{"compound": "GaTlTe2", "space_group": "#140", "method": "SCAN", "lattice constant a [Å]": 8.536, "lattice constant c [Å]": 6.871, "experiment": "a = 8.429 Å"}
{"compound": "monoclinic MoO2", "space_group": "P21/c", "method": "r2SCAN0", "lattice constant a [Å]": 5.528, "lattice constant b [Å]": 4.830, "lattice constant c [Å]": 5.606, "cell angle β [degrees]": 119.02, "experiment": "a = 4.86, c = 2.79 Å (distorted rutile, rutile-type subcell of distorted structure, on the paper's own axes)"}
{"compound": "AuCdCsS2", "space_group": "#67", "method": "HSE06+D3", "lattice constant a [Å]": 6.468, "lattice constant b [Å]": 13.784, "lattice constant c [Å]": 6.004, "experiment": "a = 6.583, b = 14.055, c = 6.037 Å (diffraction, on the paper's own axes)"}
{"compound": "cubic ScN", "method": "vdW-DF3-opt2", "lattice constant a [Å]": 4.482, "experiment": "a = 4.505 Å (NaCl type)"}
{"compound": "SeCl4", "space_group": "#15", "method": "LDA", "lattice constant a [Å]": 15.760, "lattice constant b [Å]": 9.648, "lattice constant c [Å]": 14.186, "cell angle β [degrees]": 116.79}
{"compound": "nine-layer rhombohedral RuBaO3", "method": "LAK", "lattice constant a [Å]": 5.847, "lattice constant c [Å]": 21.897, "experiment": "a = 5.747, c = 21.602 Å (9R)"}
{"compound": "GaY", "space_group": "#63", "method": "LAK", "lattice constant a [Å]": 4.372, "lattice constant b [Å]": 10.999, "lattice constant c [Å]": 4.129, "experiment": "a = 4.302, b = 10.86, c = 4.073 Å (diffraction, on the paper's own axes)"}
{"compound": "D024 Pd3Zr", "method": "PBE", "lattice constant a [Å]": 5.684, "lattice constant c [Å]": 9.343, "experiment": "a = 5.612, c = 9.235 Å"}
{"compound": "fluorite-type YH2", "method": "vdW-DF3-opt2", "lattice constant a [Å]": 5.180, "experiment": "a = 5.207 Å (fluorite, 298 K)"}
{"compound": "CsCl-type MgY", "method": "r2SCANh", "lattice constant a [Å]": 3.820, "experiment": "a = 3.796 Å (experiment quoted from Pearson's Handbook)"}
{"compound": "skutterudite Os4EuSb12", "method": "r2SCANh", "lattice constant a [Å]": 9.332, "experiment": "a = 9.319 Å (X-ray diffraction)"}
{"compound": "orthorhombic perovskite ScNdO3", "method": "PBEsol", "lattice constant a [Å]": 5.767, "lattice constant b [Å]": 7.970, "lattice constant c [Å]": 5.544, "experiment": "a = 5.776, b = 8.003, c = 5.576 Å (orthorhombic perovskite, Pnma setting, powder X-ray diffraction, on the paper's own axes)"}
{"compound": "chalcopyrite AgGaSe2", "space_group": "I-42d", "method": "vdW-DF-cx", "lattice constant a [Å]": 5.961, "lattice constant c [Å]": 11.094, "experiment": "a = 5.991, c = 10.885 Å (chalcopyrite, 301 K, X-ray powder diffraction)"}
{"compound": "SbO2", "space_group": "Pna21", "method": "r2SCAN", "lattice constant a [Å]": 5.465, "lattice constant b [Å]": 4.844, "lattice constant c [Å]": 11.861, "experiment": "a = 5.436, b = 4.81, c = 11.76 Å (diffraction, on the paper's own axes)"}
{"compound": "hcp Zn", "space_group": "#194", "method": "r2SCAN-L", "lattice constant a [Å]": 2.581, "lattice constant c [Å]": 5.277, "experiment": "a = 2.665, c = 4.947 Å (293 K)"}
{"compound": "cubic spinel Cr2CdO4", "method": "PBE+U", "lattice constant a [Å]": 8.718, "experiment": "a = 8.6 Å (H1_1 (spinel type), diffraction)"}
{"compound": "filled skutterudite Fe4LaSb12", "method": "B3LYP", "lattice constant a [Å]": 9.440, "experiment": "a = 9.139 Å"}
{"compound": "Zn2MoO7Te", "space_group": "#4", "method": "rVV10", "lattice constant a [Å]": 5.223, "lattice constant b [Å]": 8.518, "lattice constant c [Å]": 7.319, "cell angle β [degrees]": 99.51}
{"compound": "bowieite (Rh2S3)", "method": "HSE06", "lattice constant a [Å]": 8.448, "lattice constant b [Å]": 5.970, "lattice constant c [Å]": 6.134, "experiment": "a = 8.462, b = 5.985, c = 6.138 Å (diffraction, on the paper's own axes)"}
{"compound": "D023 Al3Hf", "space_group": "#139", "method": "AM05", "lattice constant a [Å]": 3.967, "lattice constant c [Å]": 17.024, "experiment": "a = 3.89 Å (TiAl3 type (DO22), high-temperature form)"}
{"compound": "K2NiF4-type ZrBa2S4", "method": "rev-vdW-DF2", "lattice constant a [Å]": 4.952, "lattice constant c [Å]": 15.731, "experiment": "a = 4.854, c = 15.911 Å (single crystal, 100 K, single-crystal X-ray diffraction)"}
{"compound": "tetragonal WPbO4", "method": "PBEsol", "lattice constant a [Å]": 5.458, "lattice constant c [Å]": 11.936, "experiment": "a = 5.46, c = 12.05 Å (stolzite)"}
{"compound": "KEuSiS4", "space_group": "P21", "method": "optB86b-vdW", "lattice constant a [Å]": 6.512, "lattice constant b [Å]": 6.506, "lattice constant c [Å]": 8.590, "cell angle β [degrees]": 108.20}
{"compound": "diopside (MgCaSi2O6)", "method": "vdW-DF3-opt2", "lattice constant a [Å]": 9.782, "lattice constant b [Å]": 8.894, "lattice constant c [Å]": 5.266, "cell angle β [degrees]": 105.63, "experiment": "a = 9.747, b = 8.932, c = 5.249 Å (powder XRD, on the paper's own axes)"}